* In5BP6 in C2/m, at 5 GPa: PBEsol mean atomic volume 18.1 Å^3/atom
* Sr2Ca3Ni2 in C2/m: HSE06 mean atomic volume 32.5 Å^3/atom
* Hg4SSe3 in Pmm2: r²SCAN+rVV10 mean atomic volume 28.1 Å^3/atom
* Ga2AlB2P5 in R3m, -2% uniaxial strain along [0001]: PBEsol mean atomic volume 16.4 Å^3/atom
* ordered TaSb0.5As0.25P0.25 in P-3m1: r2SCAN mean atomic volume 19.4 Å^3/atom
* NbRu2Al in P4/mmm, under biaxial strain of -1% in the (100) plane: AM05 mean atomic volume 14.1 Å^3/atom; vs experiment: unstrained NbRu2Al (Fm-3m): volume 14.43 Å³/atom (diffraction)
* Hf5TeS3 in Cm: PET-MAD-S 1.6 (machine-learned potential) mean atomic volume 20.5 Å^3/atom
* Ti9O17 in P-1, -1% biaxial strain in the (010) plane: r2SCAN mean atomic volume 10.4 Å^3/atom; vs experiment: unstrained Ti9O17 (P-1): volume 10.45 Å³/atom (diffraction)
* Pb3Sn2Se5 in I4/mmm: PET-OMat-S (machine-learned potential) mean atomic volume 29.2 Å^3/atom
* Ti4FeCo3 in I4/mmm, I4/mmm chemical order, 42% hetero-pairs: PBEsol mean atomic volume 12.6 Å^3/atom
* LiGeN in Pnma: r2SCAN mean atomic volume 25.3 Å^3/atom
* MnRh2Pb4 in P4/mmm: r2SCAN (remark: not the ground state) mean atomic volume 21.9 Å^3/atom
* FeO2I in C2/m: r2SCAN mean atomic volume 14.4 Å^3/atom
* CdSnMg2O4 in Pmm2: r²SCAN+rVV10 mean atomic volume 15.9 Å^3/atom
* Ta3Nb4Co6 in R-3m, under biaxial strain of -0.75% in the (0001) plane: r2SCAN mean atomic volume 13.9 Å^3/atom
* NiZnAs in P4/nmm: PET-OMat-S (machine-learned potential) mean atomic volume 14.8 Å^3/atom